NaAgF4 (I4/mcm): calculated and measured properties

Lattice constant a. Calculations give 5.473 Å with r2SCAN. Experiment gives 5.54 Å (powder diffraction).

Density. Calculations give 4.35 g/cm³ with r2SCAN, 4.37 g/cm³ with r2SCANh, 4.46 g/cm³ with r2SCAN+rVV10, 4.24 g/cm³ with PBEsol, 4.14 g/cm³ with HSE06 and 3.97 g/cm³ with PBE. Measurements give 4.23 g/cm³ (KBrF4 type, powder, X-ray density).

Volume. Calculations give 13.25 Å³/atom with MS0, 12.83 Å³/atom with r2SCAN+rVV10, 13.83 Å³/atom with HSE06, 13.1 Å³/atom with r2SCANh, 13.17 Å³/atom with r2SCAN, 14.42 Å³/atom with PBE, 12.93 Å³/atom with r2SCAN+D3(BJ), 13.5 Å³/atom with PBEsol, 13.35 Å³/atom with PET-MAD-S 1.6 (machine-learned potential) and 12.22 Å³/atom with LDA. In the lab it is 13.50 Å³/atom (diffraction).

Lattice constant c. Calculations give 10.42 Å with r2SCAN. In the lab it is 10.56 Å (KBrF4 type, X-ray powder diffraction).